Simulation summary

Within AM05, Al4La2MgZn3 (P-4m2) is found to have a density of states N(E) averaged over approximately EF ± 0.2 eV of 0.299 states/eV per atom.
Within HSE12s, L10 FePt (+3% [100] uniaxial strain) is found to have a density of states N(E) averaged over approximately EF ± 0.2 eV of 0.314 states/eV per atom, a spin polarization ratio near the Fermi energy of -43.66 %, a largest single-site spin moment (m_max) of 3.632 μ_B and a σ_uniaxial (tensile > 0) of 4.215 GPa. As measured, FePt (P4/mmm) has an ordered moment of 2.8 μB (for Fe, by neutron diffraction, on a bulk sample).
Within HSE06, Heusler Co2FeSn is found to have a density of states N(E) averaged over approximately EF ± 0.2 eV of 0.159 states/eV per atom, a spin polarization ratio near the Fermi energy of 46.22 % and a largest single-site spin moment (m_max) of 3.362 μ_B.
Within r2SCAN, Hf2O (P42/mnm) is found to have a density of states N(E) averaged over approximately EF ± 0.2 eV of 0.395 states/eV per atom, a direction-averaged ωp of 3.975 eV, a free-carrier plasma energy in the ab plane of 3.936 eV, a bare c-axis plasma frequency ωp,c of 4.052 eV, a ρ0λ averaged over transport directions of 15.89 10⁻¹⁶ Ω m² and a bulk resistivity × MFP, basal plane of 16.42 10⁻¹⁶ Ω m².
AgInRuH6 (P312) (on the lattice of KInRuH6) was studied in optB88-vdW (remark: doubtful: a control may not isolate what it is meant to, or may not be quite as described), where its density of states N(E) averaged over approximately EF ± 0.2 eV equals 0.141 states/eV per atom.
Within r2SCAN+rVV10, Cu5Sc (P6/mmm) is found to have a density of states N(E) averaged over approximately EF ± 0.2 eV of 0.550 states/eV per atom.
In2Te (R-3m) was studied in r2SCAN, where its density of states N(E) averaged over approximately EF ± 0.2 eV equals 0.319 states/eV per atom.
V3MoN4 (P-6m2) was studied in HSE06, where its density of states N(E) averaged over approximately EF ± 0.2 eV equals 0.198 states/eV per atom, its polycrystalline shear modulus in the Voigt-Reuss-Hill approximation equals 295.5 GPa, its E_Hill equals 706.3 GPa, its elastic constant C11 equals 741.1 GPa, its elastic constant C12 equals 204.0 GPa and its elastic constant C13 equals 148.3 GPa.
Within HSE06, HfZn3Zr2 (P4/mmm) is found to have a density of states N(E) averaged over approximately EF ± 0.2 eV of 0.196 states/eV per atom, a polycrystalline shear modulus in the Voigt-Reuss-Hill approximation of 53.98 GPa, an E_Hill of 139.7 GPa, an elastic constant C11 of 149.8 GPa, an elastic constant C12 of 94.96 GPa and an elastic constant C13 of 94.96 GPa.
Within PBEsol, CaAuInGa (C2/m) is found to have a density of states N(E) averaged over approximately EF ± 0.2 eV of 0.315 states/eV per atom, a polycrystalline shear modulus in the Voigt-Reuss-Hill approximation of 39.38 GPa, an E_Hill of 99.39 GPa, a νH of 0.262, a longitudinal sound velocity vl (polycrystalline) of 3.836 km/s and a shear sound speed (polycrystalline) of 2.179 km/s.
Within PBEsol, TeW3 (Pm-3n) is found to have a density of states N(E) averaged over approximately EF ± 0.2 eV of 0.652 states/eV per atom, a polycrystalline shear modulus in the Voigt-Reuss-Hill approximation of 75.35 GPa, an E_Hill of 205.2 GPa, an elastic constant C11 of 396.5 GPa, an elastic constant C12 of 171.7 GPa and an elastic constant C44 of 57.34 GPa.
Within LDA, CoIrMoW (Pmmm) (-1.2% equibiaxial strain in (001)) is found to have a density of states N(E) averaged over approximately EF ± 0.2 eV of 0.606 states/eV per atom and an average Fermi velocity of 5.567 10⁵ m/s.
Within rVV10+SOC, ordered CuBr1.5Cl0.5 (Pm) is found to have a density of states N(E) averaged over approximately EF ± 0.2 eV of 0.646 states/eV per atom, a largest single-site spin moment (m_max) of 0.338 μ_B and a maximum magnitude of the site-projected orbital moment of 0.012 μ_B.
Co2AlSi2 (P-3m1) (-0.75% biaxial strain in the (10-10) plane) was studied in r2SCAN, where its density of states N(E) averaged over approximately EF ± 0.2 eV equals 0.283 states/eV per atom, its E_strained − E_unstrained equals 1.914 meV/atom and its mean in-plane stress σ∥ (positive = tensile) equals -3.438 GPa.
AsMgPd5 (P4/mmm) was studied in PBEsol, where its density of states N(E) averaged over approximately EF ± 0.2 eV equals 0.380 states/eV per atom, its polycrystalline shear modulus in the Voigt-Reuss-Hill approximation equals 62.06 GPa, its E_Hill equals 164.7 GPa, its elastic constant C11 equals 217.6 GPa, its elastic constant C12 equals 134.8 GPa and its elastic constant C13 equals 125.3 GPa.
GaInYZr (F-43m) was studied in SOGGA, where its density of states N(E) averaged over approximately EF ± 0.2 eV equals 1.145 states/eV per atom and its average Fermi velocity equals 3.022 10⁵ m/s.
Ru3V (Pmm2) was studied in OFR2, where its density of states N(E) averaged over approximately EF ± 0.2 eV equals 1.007 states/eV per atom and its average Fermi velocity equals 3.280 10⁵ m/s.
Ba2IrNZn (P4/mmm) (-2% [110] uniaxial strain) was studied in PBEsol, where its density of states N(E) averaged over approximately EF ± 0.2 eV equals 0.443 states/eV per atom, its E_strained − E_unstrained equals 0.873 meV/atom and its σ_uniaxial (tensile > 0) equals -0.564 GPa.
Mg3Zr (Cmmm) was studied in r2SCAN+rVV10, where its density of states N(E) averaged over approximately EF ± 0.2 eV equals 0.685 states/eV per atom and its average Fermi velocity equals 4.486 10⁵ m/s.
Within LDA, Au2SnSrZn (I-4m2) is found to have a density of states N(E) averaged over approximately EF ± 0.2 eV of 0.498 states/eV per atom.
Within MS0, HfNiSi4 (R-3m) (constrained to the TiNiSi4 lattice) (remark: doubtful: the average over energy may be far from the value at the Fermi level itself, and can even change the other way) is found to have a density of states N(E) averaged over approximately EF ± 0.2 eV of 0.271 states/eV per atom.
Within LAK, MoN2V (P-3m1) is found to have a density of states N(E) averaged over approximately EF ± 0.2 eV of 0.506 states/eV per atom and an average Fermi velocity of 4.660 10⁵ m/s.
HfPdAgAl (F-43m) (at 10 GPa) was studied in HISS+SOC, where its density of states N(E) averaged over approximately EF ± 0.2 eV equals 0.267 states/eV per atom and its average Fermi velocity equals 6.782 10⁵ m/s.
NbS (P63/mmc) (started as wurtzite) was studied in GAM (remark: doubtful), where its density of states N(E) averaged over approximately EF ± 0.2 eV equals 1.107 states/eV per atom.